Simulation summary

Q: What does DFT-PBEsol give for rhombohedral Sb (R-3m) (remark: doubtful)?
A: The electronic density of states near the Fermi level (within about 0.4 eV) is 0.223 states/eV per atom.

Task: estimate the DFT (LDA) result for Li4Al3GaO8 (C2) (remark: doubtful: it includes the strain energy of another functional's geometry).
Answer: enthalpy of mixing ΔH_mix from the P41212 end members LiAlO2 and LiGaO2 2.657 meV per atom

Q: What does PET-MAD-S 1.6 (machine-learned potential) give for N5NbTi4 (I4/m)?
A: The ΔEf is -1.8 eV/atom.

Task: estimate the PBE+D3(BJ) result for an isolated sheet of rhombohedral BiI3 (2 layers).
Answer: theoretical Eg^dir 2.458 eV
When bulk BiI3 (R-3) is measured, the smallest direct gap is 1.96 eV (single crystal, spectroscopic ellipsometry).

Q: What does HSE06@PBE give for an isolated sheet of ordered In0.75Ga0.25Se (Cm) (2 layers)?
A: The theoretical band gap is 1.7 eV.

Task: estimate the SevenNet-l3i5 (machine-learned potential) result for Al replacing Si (AlSi) (10-fold site) in CoNiSi4 (Pmmn) (1 in 16).
Answer: substitution energy E_sub -0.3 eV

Task: estimate the DFT-PBEsol result for the (10-10) surface of HfCr2 (P63/mmc) (4.3 Å film).
Answer: surface energy σ 2.9 J/m2

Task: estimate the LAK result for InTa (Pm-3m).
Answer: electronic density of states near the Fermi level (within about 0.4 eV) 0.871 states/eV per atom, direction-averaged Drude plasma frequency 6.158 eV and ρ0λ averaged over transport directions 7.591 10⁻¹⁶ Ω m²

Task: estimate the DFT (r2SCAN) result for a neutral missing Si atom (VSi) in LuO7Si2Y (C2) (33-atom cell).
Answer: total spin magnetic moment of the cell 4 Bohr magnetons and largest single-site spin moment (m_max) 0.893 Bohr magnetons

Q: What does DFT-PBEsol give for a neutral missing N atom (VN) in ordered Ta0.5Nb0.5N (P-6m2) (48-atom cell)?
A: The electronic density of states near the Fermi level (within about 0.4 eV) is 0.250 states/eV per atom.

Task: estimate the WC result for the (010) face of ordered In0.4Ga0.2Al0.4P (Cm) (7.9 Å film).
Answer: valence band maximum below the vacuum level 5.4 eV

Task: estimate the vdW-DF-C09 result for a sheet of Ge2Al2S5 (P-3m1) (1 layer).
Answer: ΔEf -0.9 eV/atom

Task: estimate the optB86b-vdW result for a neutral Nb vacancy in full-Heusler NbFe2Al (Fm-3m) (32-atom cell, from the pure elements).
Answer: defect formation energy 4.7 eV

Task: estimate the DFT-PBE result for the (11-20) face of CaCd2P2 (P-3m1) (8.5 Å film).
Answer: valence band maximum below the vacuum level 4.3 eV

Task: estimate the DFT (LDA) result for an isolated sheet of BiS3Sb (Cm) (2 layers).
Answer: orientationally averaged effective hole mass (harmonic average) 3.972 m_e

Q: What does DFT-PBEsol give for an isolated sheet of BiSbSnTe4?
A: The electron affinity is 4.5 eV.